Computed values

crystal & space group & system & measured & functional & remark & result \\
\hline
interstitial O in amorphous In-Ga-Zn-O with an In:Ga:Zn atomic ratio of 2:1:1 & - & site mean, EF set to the CBM, μ = ½E(O₂) & - & r2SCAN & a learned potential made the glass; not checked against measurements, and a related check on crystals missed & formation energy at charge 0 0.70 eV; formation energy at charge -2 -0.71 eV \\
gas-phase electron–SnCl₃I collision process yielding the SnCl₃⁺ fragment ion, a neutral I atom and 2 free electrons & - & - & - & ωB97M-V//ωB97X-D3(BJ) & not checked against measurements & thermodynamic threshold energy at 0 K 11.01 eV \\
bare Ru(0001) slab & - & reaction BuCHCH2 → C6H11* + H* (by C-H scission; BuCHCH2 = 1-hexene), 1.01 nm² supercell & - & r2SCAN+rVV10 & - & dTS(C–H) of the bond cleaved in the reaction 1.55 Å; lower bound on the magnitude of the imaginary vibrational frequency at the transition state 837 cm⁻¹; zero-point energy of the transition state less that of the separated reactants -0.25 eV \\
Cl-terminated Si(100)-(2×1) (one Cl per dimer atom) & - & O atom (in C4H10AlO; bonded to C and Al) of reacted AlMe2(OiPr) (split into C4H10AlClO (with Cl from the slab, with no bond to the surface) and CH3 (on Si)), adsorbed at a surface density of 0.85 × 10¹⁴ per cm² & - & PBEsol ΔSCF on r2SCAN+rVV10 geometries & its lab check passed, but had no case like this; other products may be lower & EB(O 1s) (adsorbate-free surface E_vac = 0, calibrated to one experimental line) 536.33 eV \\
amorphous In-Ga-Zn oxide (In:Ga:Zn = 1:1:4) & - & Zn atom (bonded to 5 O at 1.90 to 2.36 Å), defect-free, quenched sample 2 & - & r2SCAN with semicore states & such values missed their lab check; a learned potential made the glass & ⁶⁷Zn C_Q -28.6 MHz \\
low-density amorphous InGaZnO₄ (4.75 g/cm³) & - & Zn atom (bonded to 4 O; 2.38 Å from the defect) at interstitial H (charge -1; as a hydroxyl; nearest metals Zn at 2.4 Å, In at 2.6 Å, In at 2.6 Å, In at 2.9 Å and Zn at 3.2 Å) & - & LAK on r2SCAN geometries & such values missed their lab check; a learned potential made the glass; it may ionize in a larger cell; metals trap two of the electrons, and in HSE06 such forms are almost never as stable as charge +1 & ⁶⁷Zn C_Q 19.0 MHz \\
polar o-ZrO₂ with 18.8% of the cations replaced by Lu and 4.69% of the O sites left vacant as compensation & - & no applied stress, random alloy modelled by one Zr₂₆Lu₆O₆₁ SQS, single-domain, axis convention: 1 the longest axis, 3 parallel to P on the fluorite-referenced branch & - & HSE06 & not checked against measurements; the polar phase is strongly distorted & stiffness tensor element c11 303 GPa; stiffness tensor element c22 394 GPa; stiffness tensor element c33 372 GPa; stiffness tensor element c23 126 GPa; stiffness tensor element c13 77 GPa; stiffness tensor element c12 120 GPa \\
perovskite-phase SrTiO₃ with Ca occupying 4 of the Sr sites in 8 formula units & - & one quasi-random cell, (001) film clamped to the lattice of SrVO3, space group Pm, pseudocubic axes a ≤ b & - & PBEsol & the same calculation in r2SCAN+rVV10 missed its lab check; the perovskite cell's tilts and polarity may come from its cation order; for one orientation of the dopants; the cell is polar, so this may be a frozen ferroelectric's response; r2SCAN+rVV10 missed a lab check of how strain shifts anatase's soft mode; omits the quantum motion that keeps real SrTiO3 non-polar & wavenumber of the soft transverse optical phonon polarised along a 95 cm⁻¹; soft phonon frequency for polarization along b 38 cm⁻¹; polar soft-mode frequency ωSM along c 110 cm⁻¹; fractional soft-mode contribution to ε_ion along a 0.24; fraction of the b-axis ionic permittivity due to the soft mode 0.11; fraction of the c-axis ionic permittivity due to the soft mode 0.18 \\
monoclinic hafnium oxide & P2₁/c & defect pair of a vacancy on the O sublattice and Hf-site Mg, ground-state configuration in each charge state & - & HSE06 & the supercell may bias an open shell's anisotropy; not checked against measurements & linear strain dependence of the formation energy under in-plane biaxial tension on (001), defect charge -1, Fermi level pinned at the valence band edge -11 meV/%; strain derivative of the defect formation energy under uniaxial tension along [100], charge state -1, Fermi level at the VBM -45 meV/% \\
a free-standing (110) film of 16 cation layers cut from polar orthorhombic (Pca21) ZrO2 & - & polar axis c, bare & - & r2SCAN+rVV10 & not checked against measurements & specific surface energy (mean of both faces) 1.89 J/m2; ΔE_tot w.r.t. the bulk P21/c phase 308.4 meV per cation; energy of the uncleaved crystal above the bulk monoclinic phase (space group P21/c) 34.8 meV per cation; size of the vacuum-level shift from one face to the other 0.01 eV \\
bixbyite yttrium oxide & - & interstitial H atom, charge -1, atom: O with 4 Y at 2.21 to 2.29 Å, 2.5 Å from the defect & - & PBEsol ΔSCF on r2SCAN geometries & such values missed their lab check & O 1s XPS chemical shift relative to the defect-free host -0.35 eV \\
one Rh atom on unsupported monolayer h-BN with a di-vacancy defect & - & - & - & RPBE on r2SCAN+rVV10 geometries & not checked against measurements; leaving the opening costs more & out-of-plane migration barrier through the layer from the landing site 0.80 eV \\
orthorhombic Pca2_1 HfO₂ with La and Ce on 6.25% and 3.12% of the cation sites and compensating V_O on 1.56% of the O sites & - & cell and ions relaxed to zero stress, single Hf₂₉La₂CeO₆₃ SQS cell & - & LDA & not checked against measurements & lattice parameter a 5.214 Å; b-axis length 5.015 Å; lattice parameter c 5.066 Å \\
4H-silicon carbide & - & interstitial Ag atom, total magnetic moment 1 μB for q = 0 and 0 μB for q = -1, metastable configuration at q = -1 & - & r2SCAN & one charge is never the lowest (negative U); such energies were too low in their lab check & vertical electron photoionization energy of the defect in charge state -1 0.87 eV; vertical photoluminescence energy for hole capture at charge -1 1.73 eV; vertical hole photoionization energy of the defect in charge state 0 2.59 eV \\
gas-phase dissociative electron attachment e⁻ + AlMe3(OMe2) → AlMe2(OMe2)⁻ (as loosely held pieces) + CH3 & - & - & - & ωB97M-V//ωB97X-D3(BJ) & not checked against measurements & thermodynamic threshold energy at 0 K 3.37 eV \\
non-crystalline In–Ga–Zn oxide with [In]:[Ga]:[Zn] = 4:1:1 & - & In atom (bonded to 6 O at 2.12 to 2.26 Å), pristine, quenched model 3 & - & r2SCAN with semicore states & such values missed their lab check, which had only other elements; a learned potential made the glass; the sign means little, as η is near 1 & C_Q(¹¹⁵In) 125 MHz \\
an isolated pair of neutral Cl and Tl atoms & - & lowest electronic state found & - & scalar-relativistic r2SCAN & - & E(HOMO) at a distance of 2.2 Å -6.45 eV \\
the gas-phase dissociation PGMEA⁺ (rearranged) → CH3OCH2CH(O)CH3⁺ (rearranged) + CH3CO & - & parent molecule: 1-methoxy-2-propyl acetate & - & ωB97M-V//ωB97X-D3(BJ) & not checked against measurements & ΔE_diss(0 K) 1.52 eV \\
non-crystalline In–Ga–Zn oxide with [In]:[Ga]:[Zn] = 1:3:2 & - & Ga atom (neighbours O at 1.84, 1.84 and 1.89 Å; H at 1.97 Å; nearest metal Ga at 2.85 Å; 1.79 Å from the defect) at an O vacancy holding one H (charge 0; as H on metal; the missing O was bonded to 3 Ga; nearest metals Ga at 1.8 Å, Ga at 1.8 Å, Ga at 2.0 Å, Ga at 3.5 Å and Zn at 3.5 Å) & - & r2SCAN & not checked against measurements; a learned potential made the glass; it may ionize in a larger cell; this method's Ga and In couplings were 30 to 70% too small in two measured radicals; the isotropic part lacks core polarization; this form is never the stable one in HSE06 & ⁶⁹Ga isotropic HFC constant 653 MHz; smallest-magnitude principal value of the ⁶⁹Ga hyperfine tensor 621 MHz; intermediate-magnitude ⁶⁹Ga A-tensor principal component 627 MHz; largest-magnitude principal component of the gallium-69 hyperfine interaction 711 MHz \\
breaking of the Si-N bond by OH⁻(aq) in SiN_x modeled as the cluster SiF₃-NH₂ & - & 3 additional explicit H₂O, etchant at 1 mol L⁻¹, associative reaction path & - & LC-ωPBE-D3(BJ)/SMD//B3LYP-D4 & this method missed its lab check & relative Gibbs energy of intermediate 4 (adduct, 25 °C, separated reactants taken as zero) -66.2 kJ/mol; free energy of TS5 (Si-N bond breaking) at 25 °C with respect to the separated reactants -42.7 kJ/mol; ΔG of the product complex vs. separated reactants (25 °C) -101.7 kJ/mol \\
InP (indium phosphide) & - & In interstitial, q = +1 & - & r2SCAN & such values missed their lab check, which had only other elements; one k-point can split like atoms by about 0.3 eV & In 3d EB(defective) − EB(pristine) in the initial-state picture for an atom 0.0 Å from the defect centre -0.40 eV; initial-state EB(defective) − EB(pristine) for P 2p, averaged over 4 atoms 2.7 Å from the defect center 0.46 eV; initial-state EB(defective) − EB(pristine) for In 3d, averaged over 6 atoms 3.1 Å from the defect center 0.52 eV; initial-state EB(defective) − EB(pristine) for P 2p, averaged over 5 atoms 4.9 Å from the defect center 0.28 eV \\
Sr-Zn compound SrZn₁₁ & I4₁/amd & - & a = 10.749, c = 6.899 Å (298 K, diffraction) & r2SCAN & - & lattice parameter a 10.594 Å; c 6.797 Å \\
gas-phase reaction LuI3 → LuI2 + I & - & - & - & ωB97M-V//PBE0-D3(BJ) & not checked against measurements & enthalpy of bond dissociation at 298 K 358.9 kJ/mol; ΔG_rxn at 298 K and 1 bar 317 kJ/mol; ΔG_rxn at 500 K and 1 bar 287 kJ/mol; ΔG_rxn at 700 K and 1 bar 257 kJ/mol \\
gas-phase dissociative ionization e⁻ + Ru(chd)(CO)2 → Ru(CO)2⁺ + chd + 2 e⁻ & - & chd: 1,3-cyclohexadiene & - & ωB97M-V//ωB97X-D3(BJ) & not checked against measurements & thermodynamic threshold energy at 0 K 9.90 eV \\
reaction Ta(N(CH3)2)3(NH2)* + H* → Ta(N(CH3)2)2(NH2)* + HN(CH3)2* on N-terminated ε-TaN(10-11) & - & - & - & rev-vdW-DF2 & this method puts whole depositions too far uphill & reaction energy with each species adsorbed separately 0.38 eV \\
tetragonal polymorph of HfO₂ (P42/nmc) with cerium replacing 37.5% of the host cations & - & cell and ions relaxed to zero stress, single Hf₂₀Ce₁₂O₆₄ SQS cell & - & r2SCAN+rVV10 & the tetragonal cell is distorted, and is tetragonal only on average & average Bader charge of Ce 2.41 e; average Bader charge of Hf 2.73 e; average Bader charge of O -1.30 e \\
Sc-Pb compound Sc₆Pb₅ & Ibam & after r2SCAN structural relaxation, unit cell with c < a < b & - & PBEsol + Boltzmann transport with a constant mean free path & the same calculation in r2SCAN missed its lab check; a component's sign depends on the scattering that is assumed & ordinary low-field Hall coefficient RH for B ∥ a at 295 K (negative for electrons) 8.14 ×10⁻¹⁰ m³/C; ordinary low-field Hall coefficient RH for B ∥ b at 295 K (negative for electrons) 16.1 ×10⁻¹⁰ m³/C; ordinary part of the weak-field Hall coefficient at 295 K for H//c (RH < 0 if electron-like) 2.99 ×10⁻¹⁰ m³/C; direction-averaged initial slope dρ_H/dB of the ordinary Hall resistivity at 295 K (negative if electron-like) 9.06 ×10⁻¹⁰ m³/C \\
HfCp2Me2 adsorbed on α-cristobalite SiO2(101) with 2.4 OSiMe3 and 2.4 OH per nm² & - & molecularly adsorbed at 0.61 per nm² & - & r2SCAN+rVV10 & not checked against measurements; one of several forms of this termination & electronic adsorption energy ΔE_ads, exothermic negative -0.54 eV \\
bare TiN(100) & - & F atom (bonded to C) of intact adsorbed CF3COOH, coverage 0.86 per nm² & - & r2SCAN ΔSCF on r2SCAN+rVV10 geometries & not checked against measurements; at best metastable, as a reacted form is lower; the hole is probably overscreened in this small cell & F 1s binding energy shift relative to F bonded to C in gas-phase CF₃COOH (work function of the adsorbate-free surface added) -2.21 eV; electronic relaxation part of the work-function-corrected fluorine 1s XPS shift vs. F attached to C in CF₃COOH vapour (Φ of the adsorbate-free surface added) -1.85 eV \\
wurtzite AlN with La on 16.7% of the cation sites & - & (0001) film at -3% biaxial strain, one quasi-random Al40La8N48 cell & - & PBEsol & not checked against measurements & longitudinal acoustic velocity along c (open circuit) 8.80 km/s \\
gas-phase dissociative ionization e⁻ + 1,3-C4H6 → C2H3⁺ + C2H3 + 2 e⁻ & - & parent molecule: 1,3-butadiene & - & r2SCAN-D4//ωB97X-D3(BJ) & - & thermodynamic threshold energy at 0 K 13.38 eV \\
2H-tungsten disulfide & - & W-site Si, dopant-favourable growth limit, (Δμ_Si, Δμ_W) = (-0.17, -0.66) eV with respect to the elements & - & r2SCAN+rVV10 with HSE06 band edges & the defect may not keep this charge in a larger cell; not checked against measurements & defect formation energy ΔHD,q (q = +1, EF = EV) 4.07 eV \\